DFT results

DFT (r2SCAN) predicts that La3Co2 (No. 148) has a density of states within about 0.4 eV of the Fermi energy of 1.008 states/eV per atom.

AM05+U gives Tl4V2O7 (thallium pyrovanadate) (No. 164) a calculated electronic band gap of 2.85 eV.

hybrid DFT (HSE06) predicts that KLaTi2O6 (Amm2) (-0.5% biaxial strain in the (001) plane) has a calculated minimum direct band gap of 3.575 eV.

DFT-LDA predicts that CuC2N2Te2 (C2/m) (remark: without LO-TO splitting) has a top zone-centre optical mode of 2148 1/cm.

DFT (PBEsol) predicts that Fe2AuGa (No. 225) has a formation energy from the elements of 0.09 eV atom⁻¹.

GFN1-xTB (tight binding) gives SnGeSi10 (Cm) a cell volume per atom of 22.8 Å³ per atom.

DFT (r2SCAN) gives Hf2ZrNbO8 (No. 115) (remark: doubtful: the average over energy may be far from the value at the Fermi level itself, and can even change the other way) a density of states within about 0.4 eV of the Fermi energy of 0.259 states/eV per atom.

HSE03 predicts that LiBiHf2O6 (No. 123) has a calculated minimum direct band gap of 3.596 eV.

DFT (PBEsol) predicts that Mg4HfZrO8 (No. 12) has a cell volume per atom of 11.7 Å³ per atom.

PW91 predicts that SrWO4 (strontium tungstate) (No. 88) (at a pressure of 6 GPa) has a calculated minimum direct band gap of 4.465 eV.

DFT (PBE) gives Hf6Ni7Ga8Al8 (No. 225) a maximum local spin moment of 0.000 Bohr magnetons.

DFT (r2SCAN) predicts that TiSi (titanium monosilicide) (No. 65) has a density of states within about 0.2 eV of the Fermi energy of 0.518 states/eV per atom and a Fermi velocity averaged over the Fermi surface of 4.682 10⁵ m/s.

DFT (PBEsol) gives AgAlZr2O6 (P4/mmm) (remark: doubtful: the average over energy may be far from the value at the Fermi level itself, and can even change the other way) a density of states within about 0.2 eV of the Fermi energy of 0.160 states/eV per atom.

HSE06@PBE gives Ba2YNbO6 (Fm-3m) a calculated minimum direct band gap of 4.910 eV. Experimentally, it has a band gap of 3.8 eV (powder, diffuse reflectance).

SevenNet-0 (machine-learned potential) gives TiW (No. 221) (uniaxial [111] strain of -1.2%) (remark: without LO-TO splitting) a top zone-centre optical mode of 170 1/cm.

PBE+D3(BJ) gives Bi5SbSe4Te5 (No. 8) (+2.4% isotropic strain within the (001) plane) a longest Sb–neighbour distance in the first coordination sphere of 3.190 Å and an out-of-plane strain ε⊥ for the (001) orientation of -2.749 %.